First-principles data

| Formula | Symmetry | System | Theory | Remark | Result | experimental value |
|---|---|---|---|---|---|---|
| MgZnO2 | P3m1 | ε = +1.6% along [0001], all other strain components zero | DFT (PBE) | - | E_strain 1.502 meV atom⁻¹; uniaxial stress (tension positive) 2.756 GPa | - |
| CdZn3S2Te2 | Cmm2 | +2% equibiaxial strain in (010) | PBE+D3 | - | E_strain 5.710 meV atom⁻¹; average in-plane stress (tensile positive) 1.788 GPa | - |
| HgCdSeTe | R3m | - | PBE0 | - | calculated direct gap E_g,dir 0.889 eV | - |
| In5BN6 | Cm | - | PET-OMAD-S (machine-learned potential) | - | V/N 13.8 Å^3/atom | - |
| Mg3Zn2O5 | R-3m | - | DFT (PBEsol) | - | electron effective mass m* 0.29 m₀ | - |
| FeNi2Ge | P4/mmm | -2% equibiaxial strain in (001) | DFT (PBEsol) | not the ground state | calculated band gap 0.00 eV | - |
| InAl2P3 | I-4m2 | in the InAl2As3 lattice | GW (G0W0 from PBEsol) | - | calculated band gap 2.07 eV | - |
| MgMn4S6 | R-3 | - | r2SCAN meta-GGA | - | average DOS within approximately ±0.4 eV of the Fermi level 0.485 states/eV per atom; spin polarization near E_F -11.26 %; largest atomic spin magnetic moment 3.822 Bohr magnetons | - |
| Eu2WB2 | P4_2/mnm | - | PBE+U | - | formation energy 0.26 eV atom⁻¹ | - |
| Sn2SSe | Pmn2_1 | external pressure of 2 GPa | rVV10 | - | cell length a 4.127 Å; b-axis lattice constant 11.47 Å; unit-cell edge length c 4.385 Å; density 5.575 g/cm^3; avg. NN distance r_NN 2.732 Å; smallest first-neighbour distance of selenium 2.811 Å | - |
| SiGe | R-3m | +1.5% strain applied along the [0001] axis | revPBE | - | hole conductivity effective mass (directional harmonic mean) 0.154 m₀ | - |
| AlN | F-43m | - | HSE06@PBE | - | calculated band gap 4.59 eV | band gap 5.34 eV (zinc blende, indirect) |
| Ga3Al4As7 | R3m | R3m configuration, 29% heteroatomic pairs | PET-OMAD-S+D3(BJ) (machine-learned potential) | - | lowest q = 0 optical phonon frequency ν_opt (minus sign if imaginary) 33.29 cm-1 | - |
| Fe8Co5Pd3 | Cmm2 | +3% biaxial strain in the (001) plane | DFT (PBE) | - | magnetization M 2.05 μB/atom | - |
| Cs2KYCl6 | Fm-3m | - | DFT-LDA | doubtful | hole conductivity effective mass (directional harmonic mean) 2.176 m₀ | - |
| CdSn2O3 | P4/nmm | - | rev-vdW-DF2 | - | V/N 19.1 Å^3/atom | - |
| CuGaF4 | Cmmm | - | PBE+D3 | - | calculated band gap 0.00 eV | - |
| Ga4Te3Se | P-6m2 | - | PBE+D3(BJ) | - | G_VRH 17.10 GPa; isotropic Young's modulus in the Voigt–Reuss–Hill (VRH) scheme 42.46 GPa; highest Gamma-point phonon wavenumber of the calculated cell 286.4 cm-1; energy relative to the ordered P3m1 structure -0.082 meV atom⁻¹; ν_VRH 0.242 | - |
| SnGe | Pmma | shear strain of +2.25% between the [100] and [010] directions | PBE+D3 | doubtful | average DOS within approximately ±0.2 eV of the Fermi level 0.107 states/eV per atom | - |
| CoCd2TeO6 | Fm-3m | - | PET-OMat-S (machine-learned potential) | - | V/N 12.3 Å^3/atom | - |
| TiNiSi2 | P4/mmm | +0.75% equibiaxial strain in (010) | SevenNet-l3i5 (machine-learned potential) | - | E_strain 0.834 meV atom⁻¹; average in-plane stress (tensile positive) 1.359 GPa | - |
| Ti3NbCo12 | Cmmm | -1.5% equibiaxial strain in (010) | DFT (PBEsol) | - | average DOS within approximately ±0.4 eV of the Fermi level 1.228 states/eV per atom; E_strain 8.338 meV atom⁻¹; average in-plane stress (tensile positive) -7.868 GPa | - |
| InGa3N3Sb | P3m1 | - | rVV10 | - | cell length a 3.246 Å; unit-cell edge length c 14.62 Å; density 6.073 g/cm^3; avg. NN distance r_NN 2.117 Å; smallest first-neighbour distance of indium 2.277 Å; longest center-to-vertex distance in the In coordination polyhedron 2.277 Å | - |
| ZrMo2 Laves phase | - | +1.6% strain applied along the [110] axis | EAM (force field) | - | E_strain 3.324 meV atom⁻¹; uniaxial stress (tension positive) 3.644 GPa | - |
| Y2ZnO4 | I4/mmm | external pressure of 4 GPa | DFT (PBE) | - | calculated band gap 1.24 eV | - |
| TeGeO4 | Cmmm | - | SevenNet-0 (machine-learned potential) | - | lowest q = 0 optical phonon frequency ν_opt (minus sign if imaginary) -206.2 cm-1 | - |
| RbKCl2 | P4/mmm | - | RPBE | - | calculated direct gap E_g,dir 5.234 eV | - |
| FeCoS2 | Imm2 | - | r2SCAN meta-GGA | - | average DOS within approximately ±0.2 eV of the Fermi level 0.602 states/eV per atom | - |
| GaAlSb2 | Cm | +1.2% strain applied along the [100] axis | DFT (PBEsol) | - | longest center-to-vertex distance in the Ga coordination polyhedron 2.670 Å; average transverse strain -0.257 % | - |
| WMoO6 | P2_1/c | - | PBE0@PBE | - | calculated direct gap E_g,dir 2.360 eV | - |
| InGaNAs | R3m | - | optB88-vdW | doubtful: it includes the strain energy of another functional's geometry | formation energy 0.15 eV atom⁻¹ | - |
| α-MoO3 | - | ε = +2% along [100], all other strain components zero | HSE06@PBE | - | calculated direct gap E_g,dir 4.250 eV | MoO3 (orthorhombic alpha-MoO3, Pnma): smallest direct gap 3.2 eV (nanostructure, diffuse reflectance spectroscopy) |